First-principles data

Co3TaLi4O8 in R-3m, -4.5% strain along [0001], no Poisson relaxation / RPBE (remark: doubtful: so small a gap may close between the k-points) / calculated energy gap: 0.03 eV
NbTaO5 in I4mm / SevenNet-l3i5 (machine-learned potential) / mean atomic volume: 19.5 Å³ per atom
Au2PbPBi in Amm2 / LDA / DOS near EF (about ±0.2 eV): 0.432 states/eV per atom
ZrFe2SrO6 in R32 / r²SCAN / calculated direct band gap: 1.931 eV
AgAuCs2Cl6 in Fm-3m / PBEsol / mass density: 4.965 g cm⁻³ / mean NN distance: 2.736 Å / lattice parameter a: 10.16 Å / mean Au-site bond distance (CN = 6): 2.516 Å; vs measured: a = 10.45 Å (diffraction)
hexagonal gallium(III) nitride / RPBE / calculated direct band gap: 1.646 eV; vs measured: band gap = 3.39 eV (300 K)
bismuth scandate in R3m, keeping the BiRuO3 lattice / HSE06 / calculated direct band gap: 4.282 eV
1T-hafnium diselenide, (0001)-plane biaxial strain: +1%, cell clamped out of plane / r2SCAN+rVV10 / directionally averaged hole effective mass (harmonic mean): 0.584 m_0 / total energy per atom referenced to zero strain: 2.225 meV atom⁻¹ / average in-plane stress (tensile positive): 1.476 GPa
VLi2O3 in Cc, ferromagnetic / PBE / mean atomic volume: 8.5 Å³ per atom
half-Heusler LuNiSb in F-43m / PBEsol / mean atomic volume: 19.6 Å³ per atom; vs measured: volume = 20.04 Å³/atom (diffraction)
cadmium(II) iodide, sheet, in-plane εxx = εyy = +3% / LDA / electron effective mass m*: 0.44 m_0
GeBiSbTe4 in R3m, ε_biax = -0.8% in the (0001) plane / rVV10 / mean atomic volume: 32.4 Å³ per atom
SnCdO2 in P4mm, at p = 1.5 GPa / LDA (VWN) / calculated energy gap: 0.26 eV
tungstic oxide in Pm-3m, uniaxial strain ∥ [001]: -0.8% / SevenNet-l3i5 (machine-learned potential) (remark: without LO-TO splitting) / highest phonon wavenumber at q = 0 (without LO–TO splitting): 623 cm-1
scandium tantalate in Cmc2_1, uniaxial strain ∥ [010]: +1.5% / PBEsol / mean atomic volume: 12.7 Å³ per atom
NbTiSr2O6 in P4/mmm / SevenNet-0 (machine-learned potential) (remark: without LO-TO splitting) / highest phonon wavenumber at q = 0 (without LO–TO splitting): 638 cm-1